Calculated properties

formula, symmetry, method, highest mode slope [cm-1/GPa], highest mode Gruneisen parameter, least Gruneisen parameter of modes from 50 cm-1, bulk modulus [GPa], measured
monoclinic Dy₂O₃, -, r2SCAN meta-GGA, 4.8, 1.20, -2.2, 158, "Dy2O3 (Ia-3): bulk modulus 150.6 GPa (polycrystal, sonic resonance)"
chalcopyrite ZnSiAs₂, "I4̄2d, #122", r2SCAN meta-GGA, 6.0, 1.18, -0.9, 77, -
N2 Sr1 Ti1, "P4/nmm, #129", r2SCAN meta-GGA, 5.1, 0.80, 0.62, 129, -
Al1 In1 N2, "Pmc2₁, #26", r2SCAN meta-GGA, 5.6, 1.34, -0.5, 173, -
2H-TaS₂, "P6₃/mmc, #194", r2SCAN+rVV10, 6.2, 0.54, 0.19, 35, -
Ni2HfGa, Fm-3m, r2SCAN meta-GGA, 2.3, 2.07, 2.03, 177, -
Fe1 Nb1 O4, "C2/m, #12", r2SCAN+U, 5.4, 1.09, -1.53, 177, -
La1 O6 Y3, "C2, #5", r2SCAN meta-GGA, 5.5, 1.31, -0.6, 139, -
Mg1 O6 Ta2, "Pbcn, #60", r2SCAN meta-GGA, 3.9, 0.67, -0.9, 155, "Mg1 O6 Ta2 (P42/mnm): bulk modulus 205.8 GPa (powder, high-pressure synchrotron X-ray diffraction)"
As1 Br1 Hg3 Se4, "P6₃mc, #186", r2SCAN+rVV10, 1.2, 0.12, 0.04, 27, -
Mg1 O2 Zn1, "I4̄2d, #122", r2SCAN meta-GGA, 7.1, 1.75, -0.5, 137, -
Heusler Pd2HfAl, Fm-3m, r2SCAN meta-GGA, 3.1, 2.26, 2.26, 170, -
Ca1 Sn1, "Cmcm, #63", r2SCAN meta-GGA, 7.9, 1.81, 0.8, 42, -
Bi1 O4 Ru1, "P2₁/c, #14", r2SCAN meta-GGA, 5.4, 1.05, -0.27, 140, -
B4 Co1 Sc1, "Pbam, #55", r2SCAN meta-GGA, 5.3, 1.23, 0.63, 232, -
S4 Se2 W3, "P3m1, #156", r2SCAN+rVV10, 3.5, 0.29, 0.13, 36, -
K3Mn2Cl7, I4/mmm, r2SCAN+U+rVV10, 21.9, 2.39, 0.4, 29, -
B20 RuGe, "P2₁3, #198", r2SCAN meta-GGA, 1.9, 1.21, 0.7, 186, -
S2 Te1 Zn3, "Cc, #9", r2SCAN meta-GGA, 7.7, 1.63, -1.0, 66, -
NaMg₂(SO₃)₂(OH)·H₂O, "P1̄, #2", r2SCAN+rVV10, -24.1, -0.30, -0.44, 45, -
Ba3IrO7, P4/mbm, r2SCAN meta-GGA, 4.4, 0.49, -0.02, 82, -
Cu1 Si1 Tm1, "P6₃/mmc, #194", r2SCAN meta-GGA, 4.7, 1.38, 0.8, 102, -
Al3 Pd2 Sm1, "P6/mmm, #191", r2SCAN meta-GGA, 6.7, 1.84, -0.2, 120, -
orthorhombic perovskite YGaO₃, -, r2SCAN meta-GGA, 5.7, 1.68, 0.74, 201, -